First-principles data

Chevrel-phase PbMo6Se6S2 / derived from a Pourbaix diagram (r²SCAN, with tabulated energies of ions and oxides) / maximum Pourbaix decomposition energy per Mo atom at pH 0 from −0.2 to 0.2 V: 0.61 eV